Computed values

[AM05] N1 Zr1 [#225], on the lattice of TiN (remark: without LO-TO splitting): top zone-centre optical mode = 739 cm-1
[MACE-MPA-0+D3(BJ) (machine-learned potential)] TaNbSb2 [Imm2] (remark: without LO-TO splitting): top zone-centre optical mode = 234 cm-1
[LDA] Al1 Ga1 La2 O6 [#123] (remark: without LO-TO splitting): top zone-centre optical mode = 722 cm-1
[PBE] Al5 Ga1 N6 [#157], -2% biaxial strain in the (11-20) plane (remark: without LO-TO splitting): top zone-centre optical mode = 736 cm-1
[PBE] Al2 La1 O6 Y1 [#44] (remark: without LO-TO splitting): top zone-centre optical mode = 724 cm-1
[PBE] wurtzite InAs [P63mc], -4.5% biaxial strain in the (0001) plane (remark: without LO-TO splitting): top zone-centre optical mode = 219 cm-1; vs experiment: InAs (P63mc): highest zone-centre phonon 217.2 cm⁻¹ (nanostructure, 78 K, Raman scattering)
[r2SCAN] rock-salt SrO [Fm-3m], at 10 GPa (remark: without LO-TO splitting): top zone-centre optical mode = 270 cm-1; vs experiment: SrO (Fm-3m) at ambient pressure: highest zone-centre phonon 227 cm⁻¹ (infrared dielectric response)
[GFN1-xTB (tight binding)] Ge1 Si1 [#119], +3% uniaxial strain along [110], other dimensions held (remark: without LO-TO splitting): top zone-centre optical mode = 408 cm-1; vs experiment: Si0.5Ge0.5 (diamond-type random alloy, Fd-3m): highest zone-centre phonon 490 cm⁻¹ (film, 300 K, Raman scattering)